First-principles data

We ran DFT (PBEsol) on Mg2CdBeS4 (Cm) and found that its average nearest-neighbor distance at the 4-coordinate Be site is 2.192 Å.
We ran DFT (PBEsol) on a sheet of MoSSe (+2% biaxial strain in its plane) and found that its mean nearest-neighbour distance is 2.449 Å, its geometric thickness (center to center of the outermost atoms) is 3.180 Å, its shortest Se–neighbor distance in the first coordination shell is 2.524 Å and its maximum distance from Se to its first-shell neighbors is 2.524 Å.
We ran DFT (LDA) on 2H-AgInO2 and found that its frequency of the lowest Γ-point optical mode (negative values denote imaginary frequencies) is 19.77 1/cm.
Measurements on AlGaO3 (alloy, R-3c) find a band gap of 6.45 eV (film, XPS energy-loss onset). When AlGaO3 (R3c) (+3.6% biaxial strain in the (0001) plane, other dimensions held) is calculated with DFT (LDA), the calculated minimum direct band gap is 3.433 eV.
We ran hybrid DFT (HSE06) on ordered Si0.5Ge0.5O2 (P-42_1m) and found that its calculated bandgap is 4.60 eV.
We ran DFT (PBE) on Pb2ZnSe3 (Immm) and found that its D_calc is 7.482 g/cm³, its mean nearest-neighbour distance is 2.828 Å, its length of lattice vector a is 4.096 Å, its unit-cell parameter b is 6.122 Å, its unit-cell parameter c is 12.68 Å and its average nearest-neighbor distance at the 6-coordinate Zn site is 2.818 Å.
We ran MACE-MPA-0 (machine-learned potential) on RuAl2 (I4/mmm) (-1.5% uniaxial strain along [100]) and found that its volume is 13.7 Å³ per atom.
We ran DFT (r2SCAN) on Ti3V2N5 (R-3m) (at 5 GPa) (remark: doubtful) and found that its density of states within about 0.2 eV of the Fermi energy is 0.478 states/eV per atom.
When PbGeCSi (R3m) (at 4 GPa) is calculated with revPBE, the density of states within about 0.2 eV of the Fermi energy is 0.374 states/eV per atom and the Fermi velocity averaged over the Fermi surface is 9.110 10⁵ m/s.
When MgCd3S2Se2 (Cm) (-3% biaxial strain in the (001) plane, other dimensions held) is calculated with PW91, the calculated bandgap is 1.17 eV.
When PbSnO3 (Fd-3m) is measured, the band gap is 2.8 eV (powder, UV-vis diffuse reflectance). We ran DFT (PBE) on PbSnO3 (R3m) (remark: doubtful) and found that its calculated bandgap is 0.82 eV.
When CsAgH4SO5 (Cm) is calculated with PBEsol+D3(BJ), the electron effective mass is 1.03 m₀.
When a sheet of ZnSiBr6 is calculated with DFT (PBE), the electron affinity (EA) is 4.50 eV.
When B2 ScRu (Pm-3m) (at 4 GPa) is calculated with TPSS, the density of states within about 0.2 eV of the Fermi energy is 0.843 states/eV per atom and the Fermi velocity averaged over the Fermi surface is 5.502 10⁵ m/s.
We ran MACE-MPA-0 (machine-learned potential) on Ba2ZnGeO5 (Pmm2) and found that its frequency of the lowest Γ-point optical mode (negative values denote imaginary frequencies) is -225.7 1/cm.
When ordered Sc0.5In0.5N (P4/mmm) is calculated with PET-OMat-S (machine-learned potential), the bulk elastic modulus is 177 GPa.
We ran DFT (PBEsol) on ordered Mg0.5Zn0.5O (P3m1) (on the lattice of CdZnO2) and found that its mean nearest-neighbour distance is 2.065 Å and its average nearest-neighbor distance at the 4-coordinate Mg site is 2.080 Å.
When Co6Pd (C2/m) (-2% biaxial strain in the (100) plane) is calculated with WC, the net magnetic moment μ is 1.46 μB/atom.
When BaTi2NbO6 (R32) (at 6 GPa) is calculated with DFT (PBE), the density of states within about 0.2 eV of the Fermi energy is 0.801 states/eV per atom.
When ordered In2S2.5Se0.5 (C2) is calculated with PW91, the electron effective mass is 0.07 m₀.
We ran DFT (PBE) on RhAl (R-3m) and found that its bulk elastic modulus is 170 GPa.
We ran DFT (PBEsol) on Sc4AlBN6 (P3m1) and found that its hole effective mass mh* harmonically averaged over directions is 4.915 m₀.
When NbZn3 (Pm-3m) (on the lattice of MnZn3) is calculated with DFT (PBEsol), the frequency of the lowest Γ-point optical mode (negative values denote imaginary frequencies) is 175.1 1/cm.
Experiment gives unstrained Te (P3221) a highest zone-centre phonon of 141 cm⁻¹ (Raman at room temperature). When trigonal Te (+0.75% biaxial strain in the (11-20) plane) is calculated with PBE+D3(BJ) (remark: without LO-TO splitting), the highest Γ-point phonon frequency is 126 1/cm.